DFT results

| Formula | Space group | System | Theory | Result | measured |
|---|---|---|---|---|---|
| Na4BaP2 | R-3m, #166 | - | PET-OMat-S+D3(BJ) (machine-learned potential) | shear modulus (Hill average) 21.34 GPa; Young's modulus (Hill average) 52.31 GPa; elastic constant C11 69.95 GPa; elastic constant C12 20.86 GPa; elastic constant C13 14.32 GPa; elastic constant C33 51.85 GPa | - |
| Sr2SbBr | P4/mmm, #123 | - | AM05 | shear modulus (Hill average) 19.61 GPa; Young's modulus (Hill average) 48.51 GPa; elastic constant C11 52.22 GPa; elastic constant C12 25.83 GPa; elastic constant C13 5.56 GPa | - |
| CoPt7 | Fm-3m, #225 | - | PET-OMat-S (machine-learned potential) | shear modulus (Hill average) 63.04 GPa; Young's modulus (Hill average) 172.8 GPa; elastic constant C11 277.6 GPa; elastic constant C12 195.4 GPa; elastic constant C44 83.95 GPa; Poisson's ratio (Hill average) 0.371 | - |
| K2AuBi | Cmcm, #63 | - | DFT-LDA | shear modulus (Hill average) 8.52 GPa; Young's modulus (Hill average) 22.46 GPa; Poisson's ratio (Hill average) 0.318; longitudinal speed of sound in a polycrystal 2.255 km/s; transverse speed of sound in a polycrystal 1.165 km/s | - |
| MgZn2Se3 | P3m1, #156 | - | PET-OMAD-S (machine-learned potential) | shear modulus (Hill average) 21.68 GPa; Young's modulus (Hill average) 57.56 GPa; elastic constant C11 90.60 GPa; elastic constant C12 40.44 GPa; elastic constant C13 34.82 GPa; elastic constant C33 99.91 GPa | - |
| SrRuPb2O6 | R-3, #148 | - | SevenNet-l3i5 (machine-learned potential) | shear modulus (Hill average) 30.43 GPa; Young's modulus (Hill average) 81.26 GPa; elastic constant C11 130.9 GPa; elastic constant C12 79.45 GPa; elastic constant C13 51.40 GPa; elastic constant C33 120.3 GPa | - |
| Pb3SnSe3Te | R3m, #160 | - | GFN1-xTB (tight binding) | shear modulus (Hill average) 48.78 GPa; Young's modulus (Hill average) 125.5 GPa; elastic constant C11 166.0 GPa; elastic constant C12 43.41 GPa; elastic constant C13 86.52 GPa; elastic constant C33 119.1 GPa | - |
| half-Heusler TiNiGe | F-43m | - | GGA-PBEsol | shear modulus (Hill average) 91.02 GPa; Young's modulus (Hill average) 229.8 GPa; elastic constant C11 266.3 GPa; elastic constant C12 108.5 GPa; elastic constant C44 100.1 GPa; highest zone-centre vibration of the computed cell 300.5 cm⁻¹ | - |
| LiNbO3-type magnesium metastannate | - | - | PET-OMAD-S (machine-learned potential) | shear modulus (Hill average) 88.25 GPa; Young's modulus (Hill average) 223.6 GPa; elastic constant C11 286.2 GPa; elastic constant C12 111.3 GPa; elastic constant C13 100.3 GPa; elastic constant C33 247.1 GPa | - |
| CdGa4Sb4S | R3m, #160 | - | GGA-PBEsol | shear modulus (Hill average) 28.35 GPa; Young's modulus (Hill average) 72.05 GPa; elastic constant C11 95.97 GPa; elastic constant C12 33.09 GPa; elastic constant C13 27.49 GPa; elastic constant C33 103.1 GPa | - |
| strontium oxide | P63/mmc, #194 | input structure: wurtzite (B4) | PET-OMAD-S (machine-learned potential) | shear modulus (Hill average) 24.61 GPa; Young's modulus (Hill average) 66.48 GPa; energy relative to the rocksalt structure 69.53 meV/atom; Poisson's ratio (Hill average) 0.350 | SrO (Fm-3m): shear modulus = 58.1 GPa (298 K), Poisson's ratio = 0.235 (isotropic average of measured elastic constants); SrO (cubic, Fm-3m): Young's modulus = 143 GPa (polycrystal, 293 K, isotropic average from single-crystal data) |
| Cd2Mg5O7 | R3m, #160 | - | MACE-MPA-0+D3(BJ) (machine-learned potential) | shear modulus (Hill average) 34.44 GPa; Young's modulus (Hill average) 93.19 GPa; elastic constant C11 162.9 GPa; elastic constant C12 73.63 GPa; elastic constant C13 68.35 GPa; elastic constant C33 209.0 GPa | - |